Crystal & Space group & System & Method & Remark & Result & measured \\
\hline
LiGaGe & P63mc & +1% biaxial strain in the (0001) plane & PBE & doubtful & density of states within about 0.2 eV of the Fermi level 0.092 states/eV per atom & - \\
Ta$_{5}$Nb & P2/m & biaxial ε$_{∥}$ = +0.5%, (001) plane & r2SCAN & - & density of states within about 0.2 eV of the Fermi level 1.245 states/eV per atom; energy relative to the unstrained cell 0.720 meV/atom; mean in-plane stress, positive in tension 1.360 GPa & - \\
Zn$_{2}$SSe & P3m1 & ε = +4.5% along [11-20], all other strain components zero & AM05 & - & calculated smallest direct gap 1.331 eV & - \\
NiAs-type IrSn & P6$_{3}$/mmc & - & PBE & - & density of states within about 0.2 eV of the Fermi level 0.396 states/eV per atom; mean Fermi velocity 7.494 10⁵ m/s & - \\
In$_{2}$GaAl$_{3}$N$_{6}$ & P31m & uniaxial strain ∥ [0001]: +1.2% & PBE & - & hole mass (harmonic mean over directions) 0.445 m_e; energy relative to the unstrained cell 1.551 meV/atom; uniaxial stress, positive in tension 3.415 GPa & - \\
LiAg$_{3}$Ir$_{2}$O$_{6}$ & C2/m & uniaxial strain ∥ [010]: -3% & PBE & - & net moment 0.17 μB per atom & - \\
TiMoRuCo & Pmmm & using the WMoRuCo cell parameters & PBE & - & calculated band gap 0.00 eV & - \\
TiB & Pnma & biaxial ε$_{∥}$ = +3%, (100) plane & optB86b-vdW & - & calculated band gap 0.00 eV & unstrained TiB (Pnma): band gap = 0 eV (a metal, no gap) \\
NaMgVF$_{6}$ & P-31c & - & r2SCAN & - & largest spin moment on one atom 1.850 μB & - \\
TiSi$_{2}$ & Fm-3m & - & PBE & - & net moment 0.11 μB per atom & - \\
cubic PbTiO$_{3}$ & - & - & PBE & - & volume 12.5 Å³ per atom & PbTiO3 (P4mm): volume = 12.63 Å³/atom (diffraction) \\
Pb2Hg2SeTe3 & Pm & - & PBEsol & - & density 8.038 g/cm³; mean distance to the nearest neighbour 2.840 Å; lattice constant a 7.590 Å; lattice constant b 4.483 Å; lattice constant c 7.756 Å; β of the conventional cell 90.13 ° & - \\
Sr$_{2}$ZrO$_{4}$ & Pbam & biaxial ε$_{∥}$ = +0.5%, (010) plane & PBE & - & calculated band gap 3.50 eV & - \\
SnPtS$_{4}$ & P-3m1 & - & PBE+D3(BJ) & - & lowest optical phonon at the zone centre (negative if imaginary) 33.25 cm⁻¹; mean electronic relative permittivity 12.07; long-wavelength refractive index (mean over directions) 3.475 & - \\
Co$_{2}$InSb & C2/m & -4.5% biaxial strain in (100), no Poisson relaxation & PBEsol & - & mean distance to the nearest neighbour 2.453 Å; shortest distance from Sb to its first shell of neighbours 2.440 Å; longest distance from Sb to its first shell of neighbours 2.557 Å & - \\
ZrSiO4 & F-43m & - & PBEsol & - & energy of formation -3.00 eV per atom & ZrSiO4 (α, I41/amd): formation enthalpy = -3.5087 eV/atom (298 K) \\
TiSiO$_{4}$ & Cmmm & - & r2SCAN & - & lowest optical phonon at the zone centre (negative if imaginary) 122.1 cm⁻¹ & - \\
Pb$_{4}$ZnSe$_{5}$ & I4/mmm & - & GFN1-xTB (tight binding) & - & elastic constant C44 11.22 GPa; Poisson's ratio (Hill average) 0.326 & - \\
SnGeO4 & Cmmm & +5.4% shear strain between [001] and [010] & PBE & - & energy relative to the unstrained cell 7.124 meV/atom; shear stress 3.741 GPa & - \\
Ba$_{2}$ZrSnO$_{6}$ & Fm-3m & - & PBEsol & without LO-TO splitting & top optical phonon 771 cm⁻¹ & - \\
SrBaTi$_{2}$O$_{6}$ & P4/mmm & - & MACE-MPA-0 (machine-learned potential) & - & volume 12.7 Å³ per atom & - \\
FeNi3AgAl3 & P4mm & - & PET-OMat-S (machine-learned potential) & - & energy of formation -0.38 eV per atom & - \\
Li2AuP & P63/mmc & +2.4% biaxial strain in the (0001) plane & PBE+D4 & - & density of states within about 0.2 eV of the Fermi level 0.066 states/eV per atom; energy relative to the unstrained cell 11.75 meV/atom; mean in-plane stress, positive in tension 4.877 GPa & - \\
bromellite (BeO) & - & biaxial ε$_{∥}$ = +2.4%, (10-10) plane & PBE+D3 & without LO-TO splitting & top optical phonon 851 cm⁻¹ & unstrained BeO (bromellite, P63mc): highest zone-centre phonon = 1097 cm⁻¹ (Raman) \\